formula & space group & method & mean linear CTE at 300 K (r2SCAN+U, full QHA) [10⁻⁶/K] & degree of cancellation of the positive thermal expansivity contribution by negative-γ phonon modes at T = 300 K (Hubbard-corrected r2SCAN) [%] & expt. \\
\hline
scheelite-type BaMoO4 & I41/a & r2SCAN+U & 12.5 & 2 & linear thermal expansion coefficient 8.53 10⁻⁶/K (powder, 298 to 1273 K, high-temperature X-ray diffraction) \\